Calculated properties

| Compound | Space group | Case | Method | Remark | Result | experiment |
|---|---|---|---|---|---|---|
| Al4P2AsSb | Pmm2 | at 1.5 GPa | GGA-PBEsol | - | theoretical band gap 0.4 eV | - |
| CaYCuGa | F-43m | - | r²SCAN | - | E_form -0.4 eV per atom | - |
| Sn2ZrS5Se | Cm, No. 8 | - | HSE06 | doubtful: it includes the strain energy of another functional's geometry | E_form -0.8 eV per atom | - |
| AlGaIn4N6 | P3m1, No. 156 | - | GFN1-xTB (tight binding) | without LO-TO splitting | highest-frequency Γ mode without LO–TO splitting 514 1/cm | - |
| MgO | R3m | - | MACE-MPA-0 (machine-learned potential) | without LO-TO splitting | highest-frequency Γ mode without LO–TO splitting 606 1/cm | MgO (rocksalt, Fm-3m): highest zone-centre phonon = 401 cm⁻¹ (powder, IR absorption) |
| Cu3Au-type Mn3Ge | - | - | GGA-PBEsol | - | magnetic moment per atom 1.3 Bohr magnetons per atom | Mn3Ge (D0_22, I4/mmm): saturation moment per atom = 0.23 μB (298 K, composition Mn3.4Ge) |
| CaO | P42/mnm, No. 136 | - | r²SCAN | - | volume per atom 18 Å3/atom | CaO (Fm-3m): volume = 13.92 Å³/atom (300 K, diffraction) |
| ordered AlAs0.5Sb0.5 | P-4m2, No. 115 | - | HSE06 | - | shear sound speed (polycrystalline) 3.076 km/s; Debye temperature from elastic constants 343.5 K | - |